DFT results

cubic SrSnO3 in Pm-3m by GGA-PBEsol -> density 6.332 g/cm³, mean distance to the nearest neighbour 2.196 Å, lattice constant a 4.055 Å, mean distance from the Sn site to its 6 nearest neighbours 2.028 Å; vs expt.: SrSnO3 (orthorhombic, Pnma): density = 6.56 g/cm³ (powder, X-ray density)
LiAlBr₄ in P-4m2, #115 by PBE+D3(BJ) -> density 3.988 g/cm³, mean distance to the nearest neighbour 2.491 Å, lattice constant a 4.339 Å, lattice constant c 7.819 Å, mean distance from the Br site to its 2 nearest neighbours 2.491 Å
GaN by AM05 -> elastic Debye temperature 616.9 K; vs expt.: Debye temperature = 600 K (wurtzite)
high quartz (SiO₂), under biaxial strain of -0.8% in the (0001) plane by GGA-PBE (remark: doubtful) -> hole mass (harmonic mean over directions) 2.903 m_e
C3Si5 in P3m1 by GGA-PBEsol -> volume 12 Å³/atom
HfZrO₄ in Pc, #7, under biaxial strain of -1% in the (001) plane by rVV10 -> energy relative to the unstrained cell 3.478 meV/atom, mean in-plane stress, positive in tension -4.425 GPa
CoNiSi₄ in C2/m, #12 by GGA-PBE -> volume 13 Å³/atom
B2 RuSi by SevenNet-l3i5 (machine-learned potential) -> shear modulus (Hill average) 71.30 GPa, Young's modulus (Hill average) 197.1 GPa, elastic constant C11 386.1 GPa, elastic constant C12 224.3 GPa, elastic constant C44 65.52 GPa, Poisson's ratio (Hill average) 0.382
LaRu₄P₁₂ in Im-3, #204 by r²SCAN -> volume 16 Å³/atom
rhombohedral perovskite CsGeI₃ by GW (G0W0@PBE) -> calculated smallest direct gap 0.803 eV; vs expt.: band gap = 1.63 eV
Y₂Zr₃Al₃ in Amm2, #38 by SevenNet-0 (machine-learned potential) -> volume 23 Å³/atom
InF₃ in Pm-3m, #221, under biaxial strain of -1% in the (110) plane by MACE-MPA-0+D3(BJ) (machine-learned potential) -> volume 18 Å³/atom; vs expt.: unstrained InF3 (R-3c): volume = 15.19 Å³/atom (diffraction)
zinc blende BP in F-43m, #216 by LDA -> volume 11 Å³/atom; vs expt.: volume = 11.77 Å³/atom (diffraction)
Sr₂TiNbO₆ in P4/mmm, #123, biaxially strained by +2.4% in the (100) plane, cell otherwise fixed by LDA -> density of states within about 0.2 eV of the Fermi level 0.226 states/eV per atom
NbS₂Cl₂ in C2/m, #12, -0.8% uniaxial deformation along [100] by PBE+D3(BJ) (remark: doubtful) -> mean electron effective mass 1.60 m_e
Ba₂TiO₄ in I4/mmm, #139, fixed Ba₂HfO₄ cell by GGA-PBEsol -> mean distance to the nearest neighbour 2.233 Å, mean distance from the Ti site to its 6 nearest neighbours 2.037 Å